| Compound | Space group | System | Theory | Remark | Result | experiment |
|---|---|---|---|---|---|---|
| hexagonal Al6RuSi2 | P-62m | - | r²SCAN | - | E_f -0.17 eV/atom | - |
| tetragonal ordered Zr0.625Ti0.375N | P4/mmm | W dopant on a Zr site (site 1 of 3), 10% W doping | r²SCAN | - | density of electronic states g(E) within roughly 0.4 eV on either side of the Fermi level 0.388 states/eV per atom | - |
| monoclinic PbHfO3 (lead hafnate) | C2/m | (110) facet, slab thickness = 7.5 Å | rev-vdW-DF2 | - | calculated E_gap 2.89 eV | bulk PbHfO3 (perovskite, Pbam): band gap = 3.4 eV (optical measurement) |
| monoclinic NiV2Si2 | C2/m | Cu dopant on a Ni site, 1-in-6 replacement | HSE | - | substitution energy 1.28 eV | - |
| GeTiTe3 | - | neutral Te vacancy in a sheet, 30-atom cell, from the pure elements | GGA-PBEsol | - | formation energy 1.33 eV | - |
| tetragonal AuRu2Y3 (110) surface | P4/mmm | slab thickness = 4.8 Å | HISS | - | calculated E_gap 0.00 eV | - |
| CrPt2Al | P4/mmm | Ga substituting for Al, 12.5% Ga | r2SCAN-L | - | density of electronic states g(E) within roughly 0.4 eV on either side of the Fermi level 0.527 states/eV per atom; spin polarization around the Fermi energy 35.54 %; net μ_spin per cell 29.77 μB; max. atomic spin moment ms 3.340 μB | - |
| orthorhombic Pt4TaY2Ge3 | C222 | Au dopant on a Pt site (site 3 of 3), 1-in-12 replacement | r²SCAN | - | density of electronic states g(E) within roughly 0.4 eV on either side of the Fermi level 0.501 states/eV per atom | - |
| orthorhombic perovskite MgTiO3 | Pnma | - | MACE-MPA-0 (machine-learned potential) | - | volume 10.1 Å³ per atom | MgTiO3 (R-3): volume = 10.25 Å³/atom (diffraction) |
| rhombohedral ordered Ca2NBr0.5I0.5 | R-3m | Te dopant on a Br site, 1-in-4 replacement | r²SCAN | doubtful: the moment doesn't fit the electron count, so bands are partly filled on this k-mesh | net μ_spin per cell 0.775 μB; max. atomic spin moment ms 0.172 μB | - |
| monoclinic Ni3Fe2Mn (100) surface | C2/m | slab thickness = 7.4 Å | SOGGA | - | E_vac − EF 4.15 eV | - |
| cubic AgBC4N4 (silver tetracyanoborate) | P-43m | Pt dopant on an Ag site, 1-in-4 replacement | r²SCAN | - | net μ_spin per cell 1 μB; max. atomic spin moment ms 0.469 μB | - |